[PET-OMAD-S (machine-learned potential)] antifluorite dipotassium monoxide, +0.8% [111] uniaxial strain: average volume per atom = 21.2 A^3/atom [experiment: unstrained K2O (Fm-3m): volume 22.22 Å³/atom (diffraction)]